Computed values

With PET-OMat-S (machine-learned potential), we obtain for CrAu7 [Fm-3m] (remark: without LO-TO splitting) a top zone-centre optical mode of 165 1/cm.

Calculations on CoPd2Ni [Cm, No. 8] with EAM (force field) (remark: without LO-TO splitting) yield a top zone-centre optical mode of 256 1/cm.

With DFT-r2SCAN, we obtain for ordered Sc0.5Al0.5N [P-6m2, No. 187] (remark: without LO-TO splitting) a top zone-centre optical mode of 674 1/cm.

Calculations on Ti2MoRu [P4/mmm, No. 123] with DFT-PBEsol (remark: without LO-TO splitting) yield a top zone-centre optical mode of 332 1/cm.

Calculations on ordered Cs0.5K0.5Br [P-3m1, No. 164] with DFT-r2SCAN (remark: without LO-TO splitting) yield a top zone-centre optical mode of 126 1/cm.

With PET-OMAD-S (machine-learned potential), we obtain for NbTiN [Pmn2_1, No. 31] (remark: without LO-TO splitting) a top zone-centre optical mode of 575 1/cm.

Calculations on TiSi [Cmmm] with DFT (LDA) (remark: without LO-TO splitting) yield a top zone-centre optical mode of 370 1/cm.

Experiment gives unstrained TaP (non-centrosymmetric body-centred tetragonal (NbAs type), I41md) a highest zone-centre phonon of 410.9 cm⁻¹ (single crystal, 300 K, polarized micro-Raman). Calculations on tantalum phosphide [I4_1md, No. 109] (-4.5% uniaxial deformation along [100]) with PET-OMAD-S (machine-learned potential) (remark: without LO-TO splitting) yield a top zone-centre optical mode of 402 1/cm.

With DFT (LDA), we obtain for SbBN2 [P-3m1, No. 164] (remark: without LO-TO splitting) a top zone-centre optical mode of 761 1/cm.

Calculations on CsCl-type InY with DFT (LDA) (remark: without LO-TO splitting) yield a top zone-centre optical mode of 136 1/cm.

With rigid-ion Morse (force field), we obtain for ordered Ba0.5Sr0.5TiO3 [P4/mmm, No. 123] (+0.75% uniaxial deformation along [001]) (remark: without LO-TO splitting) a top zone-centre optical mode of 695 1/cm.

With MACE-MPA-0 (machine-learned potential), we obtain for ordered Ga0.5Al0.5BN2 [Cm, No. 8] (remark: without LO-TO splitting) a top zone-centre optical mode of 954 1/cm.